compound  space group  system  theory  remark  formation energy per atom [eV per atom]  observed
UAl$_3$  Pm$\bar{3}$m  -  r2SCAN, corrected for spin-orbit coupling  -  -0.3  formation enthalpy = -108 kJ/mol (L12, 298 K)
BaAg$_2$SnS$_4$  I222  -  r2SCAN+D3  -  -0.9  -
cubic Laves phase LaAl$_2$  -  -  vdW-DF3-opt2  -  -0.5  formation enthalpy = -36 kcal/mol (298 K)
LaTe3  Cmcm  -  BLYP  it relaxed far from the starting structure  -1.1  -
La4FeSb2S10  Pbcm  -  r2SCAN+D3  -  -1.7  -
t-Na$_3$SbS$_4$  -  -  LDA  -  -0.8  -
alpha-ZrSi  Pnma  -  r2SCAN  -  -1.0  formation enthalpy = -35 kcal/mol (B27 orthorhombic)
Ti$_2$SnC MAX phase  -  -  r2SCAN+rVV10  -  -0.8  -
FeB-type MnB  -  -  AM05  -  -0.6  formation enthalpy = -75.31 kJ/mol (298 K)
CaCuP2O7  P21/c  -  r2SCAN+D4  -  -2.5  -
BaCuSF  P4/nmm  -  rev-vdW-DF2  -  -2.2  -
LaIr2  Fd-3m  -  HSE06  -  -0.8  -
wolframite-type MgMoO$_4$  P2/c  -  LDA  -  -2.6  MgMoO4 (C2/m): formation enthalpy = -329.9 kcal/mol, or -2.384 eV/atom (298 K)
V$_2$AlC MAX phase  P6$_3$/mmc  -  RPBE  -  -0.5  formation enthalpy = -188.3 kJ/mol (298 K, from measured equilibrium temperature)
TbB$_4$  P4/mbm  -  vdW-DF3-opt2  -  -0.6  -
SbF$_3$  Ama2  -  r2SCAN  -  -2.5  formation enthalpy = -916 kJ/mol (298 K)
Au$_2$HfAl  Fm$\bar{3}$m  -  r2SCAN, corrected for spin-orbit coupling  -  -0.6  -
C14 HfAl$_2$  -  based on the r2SCAN crystal structure  RPA  -  -0.4  -
Ca4Al6WO16  I-43m  -  RPBE  -  -2.8  -
α-Li$_2$O  -  -  PBE+D3  -  -2.0  formation enthalpy = -594 kJ/mol (298 K)
KBH4  P42/nmc  -  vdW-DF-cx  -  -0.4  KBH4 (Fm-3m): formation enthalpy = -227.4 kJ/mol, or -0.3928 eV/atom (298 K)
YFe3  R-3m  on the r2SCAN structure  RPA  -  -0.1  -
half-Heusler TiNiSn  F$\bar{4}$3m  -  r2SCAN, corrected for spin-orbit coupling  -  -0.6  -
Pd$_2$In$_3$  P$\bar{3}$m1  -  revTPSS  -  -0.5  formation enthalpy = -285 kJ/mol (300 K, high-temperature direct drop calorimetry)
B2 HfRh  -  -  PBEsol  -  -0.8  formation enthalpy = -191.6 kJ/mol (experimental value quoted from Topor and Kleppa)
Tl$_2$Hg$_3$Se$_4$  C2/c  -  AM05  -  -0.3  -
chalcopyrite CuGaTe$_2$  -  -  r2SCAN  -  -0.3  formation enthalpy = -168.2 kJ/mol
CsGdZnTe$_3$  Cmcm  -  revPBE+D3  -  -1.1  -
CsCu$_2$I$_3$  Cmcm  -  HSEsol  -  -0.8  -
Ti$_4$Ni$_2$O  Fd$\bar{3}$m  -  rVV10  -  -1.1  -
Ag$_5$IO$_6$  R$\bar{3}$c  -  r2SCANh  -  -0.3  -
BaCuTeF  P4/nmm  -  RPBE  -  -1.9  -